ZnHgCd4Se6 (P3m1, No. 156) was studied in Stillinger-Weber (force field), where its volume equals 26.8 Å³/atom. As measured, unstrained Cu2CdGeSe4 (tetragonal stannite, I-42m) has a band gap of 1.2 eV (single crystal, 300 K, optical absorption). stannite Cu2CdGeSe4 (I-42m) (+1.6% uniaxial strain along [100], other dimensions held) was studied in PBEsol, where its calculated band gap equals 0.00 eV. PdHfGe (F-43m, No. 216) was studied in LDA, where its elastic constant C44 equals 83.14 GPa, its Poisson's ratio (Hill average) equals 0.327, its longitudinal speed of sound in a polycrystal equals 4.739 km/s, its transverse speed of sound in a polycrystal equals 2.402 km/s and its elastic Debye temperature equals 305.1 K. Ca6S5Se (C2/m, No. 12) (-3% uniaxial strain along [100], other dimensions held) was studied in r²SCAN, where its static dielectric constant equals 10.4.